First-principles data

DD-r2SCANH run on Mg2SiO4 in Cmc21, calcium-on-magnesium substitution (Ca_Mg) (4-fold site), sublattice concentration 1/12 finished: calculated widest gap near the Fermi level = 8.485 eV, calculated gap between filled and empty levels = 8.485 eV; vs experiment: undoped Mg2SiO4 (forsterite, Pnma): optical gap = 7.5 eV (single crystal, onset of absorption, possibly excitonic, band gap may be higher, optical transmission)
DD-r2SCANH run on GeSi5 in R3 finished: calculated widest gap near the Fermi level = 0.978 eV, calculated gap between filled and empty levels = 0.978 eV
r2SCAN run on Cd4Zn4Se7Te in Pm finished: calculated widest gap near the Fermi level = 1.094 eV, calculated gap between filled and empty levels = 1.094 eV
PBE0 run on In2LaCsBr6 in R3, neutral bromine vacancy (V_Br) (2-fold site), 30-atom simulation cell finished: calculated widest gap near the Fermi level = 1.889 eV, calculated gap between filled and empty levels = 1.625 eV, net spin moment of the cell = 1 μB, largest spin moment on one atom = 0.158 μB
HSEsol+SOC run on UMgBa2O6 in Fm-3m, strontium-on-barium substitution (Sr_Ba), sublattice concentration 1/8 finished: calculated widest gap near the Fermi level = 3.678 eV, calculated gap between filled and empty levels = 3.678 eV
PBEsol run on BaMg2Sb2 in C2/c, neutral Sb interstitial, 40-atom cell finished: calculated widest gap near the Fermi level = 0.570 eV, calculated gap between filled and empty levels = 0.000 eV
DD-RSH-CAM run on Hf2BaO5 in C2/m, phosphorus-on-oxygen substitution (P_O) (site 5 of 8), sublattice concentration 1/30 (remark: doubtful) finished: calculated widest gap near the Fermi level = 2.820 eV
HSE06 run on Lu2O2S in P-3m1, neutral oxygen vacancy (V_O), 30-atom simulation cell finished: calculated widest gap near the Fermi level = 2.042 eV, calculated gap between filled and empty levels = 1.868 eV; vs experiment: undoped Lu2O2S (P-3m1): band gap = 4.48 eV (powder, diffuse reflectance)
HSE06 run on Zn2CdSe3 in I-4m2, neutral native cadmium interstitial (Cd_i), 30-atom simulation cell finished: calculated widest gap near the Fermi level = 1.097 eV, calculated gap between filled and empty levels = 0.974 eV
r2SCAN run on ZrAg2Cs2S3Se in P1, bismuth-on-sulfur substitution (Bi_S) (site 1 of 3), sublattice concentration 1/12 (remark: doubtful) finished: calculated widest gap near the Fermi level = 1.188 eV
r2SCAN+rVV10 run on ordered PbSe0.375Te0.625 in P2/m, bismuth-on-tellurium substitution (Bi_Te) (site 1 of 3), sublattice concentration 1/10 finished: calculated widest gap near the Fermi level = 0.493 eV, calculated gap between filled and empty levels = 0.000 eV
revPBE0 run on Ga3AlN3P in Pm finished: calculated widest gap near the Fermi level = 1.512 eV, calculated gap between filled and empty levels = 1.512 eV